DFT results

PBEsol predicts that CuF4Pt in Immm has a magnetic moment of 0.1 μB/atom.
PBEsol gives BiCuFe in P4/nmm (+1.6% uniaxial strain along [001]) a magnetic moment of 0.8 μB/atom.
HSE06 gives nickel orthogermanate in Fd-3m (-1.5% uniaxial strain along [110]) a magnetic moment of 0.6 μB/atom.
mBEEF gives GdPtPO in P4/nmm a magnetic moment of 1.7 μB/atom.
PBEsol predicts that CoFe3Mn2 in C2/m (+1.6% biaxial strain in the (001) plane, other dimensions held) (remark: doubtful) has a magnetic moment of 0.2 μB/atom.
LDA gives Mo2NbO6Ti in R3 (on the lattice of TiVMo2O6) a magnetic moment of 0.0 μB/atom.
PBEsol gives Mn3Se4 in Fd-3m (remark: not the ground state) a magnetic moment of 1.3 μB/atom.
PBEsol predicts that pyrite-type nickelous fluoride has a magnetic moment of 0.7 μB/atom.
rev-vdW-DF2 predicts that 1T-chromium ditelluride (on the lattice of NbTe2) has a magnetic moment of 0.8 μB/atom. In experiments on unstrained CrTe2 (P-3m1), the saturation moment per atom is 0.7 μB (magnetisation).
SCAN+rVV10 predicts that Fe3Co3Pd2 in P4mm has a magnetic moment of 1.9 μB/atom.
r2SCAN predicts that LaMnSi in P4/nmm has a magnetic moment of 1.0 μB/atom. In the lab, it shows a saturation moment per atom of 0.08 μB (PbFCl type).
WC predicts that Fe3CoPtNi in P4mm has a magnetic moment of 1.8 μB/atom.
LDA gives Co2IrNi in P4/mmm a magnetic moment of 0.9 μB/atom.
HSE06 predicts that CHf2Mn2Si2 in I4/mmm (spins alternating (001) planes) has a magnetic moment of 0.0 μB/atom.
optPBE-vdW predicts that CoMnSb3 in Cmmm (on the lattice of MnCoBi3) has a magnetic moment of 0.7 μB/atom.
r²SCAN+rVV10 predicts that S2Te4V3 in P3m1 has a magnetic moment of 0.4 μB/atom.
HSE06 gives Fe3GaMg2 in R-3m a magnetic moment of 1.3 μB/atom.
HSE06 gives BeMn3Te4 in P-4m2 (+2.25% uniaxial strain along [110]) a magnetic moment of 0.0 μB/atom.
rMS-RPBEl gives AgPbSm in P63mc a magnetic moment of 1.9 μB/atom.
PBEsol gives TiReFe4 in F-43m (on the lattice of TiMnFe4) a magnetic moment of 0.8 μB/atom.
LDA gives AuCo2Sn2 in Pmma a magnetic moment of 0.0 μB/atom.
r2SCAN gives CoFe14Ni in I4/mmm (+2% biaxial strain in the (001) plane, other dimensions held) a magnetic moment of 2.5 μB/atom.
HSE03 gives Cr2MnO8Zr in Cm (on the lattice of TiCr2MnO8) a magnetic moment of 0.6 μB/atom.
r2SCAN gives Al2CoMnPt2Ti2 in P-4m2 a magnetic moment of 0.2 μB/atom.